When Ba4YMn3O12 in R-3m is calculated with r²SCAN+U (remark: the magnetic order is undecided), the net magnetic moment μ is 0.00 μB per atom.

When Mn2RuRh in Fm-3m is calculated with DFT (r2SCAN), the ρ is 9.56 g/cc, the energy of cohesion is 4.80 eV per atom and the DOS(E_F) is 0.60 per eV per atom.

We ran DFT (r2SCAN) on La3CoN5 in I4/mcm and found that its cell volume per atom is 14.6 Å^3/atom.

We ran DFT (r2SCAN) on SrCaNb2O6 in Pmc21 and found that its cell volume per atom is 12.7 Å^3/atom.

We ran DD-r²SCANH with spin-orbit coupling on Ba3ZnON2 in P4/mmm and found that its smallest vertical gap relative to the band gap E_g, both from DD-r2SCANH is 0.00 eV.

We ran DFT (r2SCAN) on orthorhombic Ti3Sn (nonmagnetic calculation) and found that its K_0 is 123 GPa.

When Li2Mn3CuP3 in Pmmn is calculated with DFT (r2SCAN), the ρ is 3.98 g/cc, the energy relative to competing phases is 7 meV atom⁻¹ and the energy of cohesion is 3.62 eV per atom.

When Mn3Si2O5(OH)4 in P31m is calculated with DFT-PBE, the E_form is -1.68 eV per atom.

We ran r²SCAN+rVV10 on K2Ag2SnSe4 in P2/c and found that its cell volume per atom is 27.5 Å^3/atom. As measured, it has a volume of 27.74 Å³/atom (diffraction).

We ran DFT (r2SCAN) on Li2Ba2Y3H12 in I4mm and found that its ρ is 4.06 g/cc, its energy relative to competing phases is 46 meV atom⁻¹, its energy of cohesion is 3.17 eV per atom and its DOS(E_F) is 0.09 per eV per atom.

We ran PBE0 on gamma-lithium metaborate and found that its E_form is -2.49 eV per atom. In experiments on LiBO2 (P21/c), the formation enthalpy is -1017.9 kJ/mol.

We ran PBEsol+DMFT at 600 K, paramagnetic on Mn2CrO4 spinel in Fd-3m (double counting: following, kelvin: 600) and found that its DMFT band gap in the paramagnetic phase is 1.7 eV, its largest screened local moment along one axis from paramagnetic DMFT is 4.8 Bohr magnetons and its largest equal-time local moment along one axis in DMFT is 4.81 Bohr magnetons.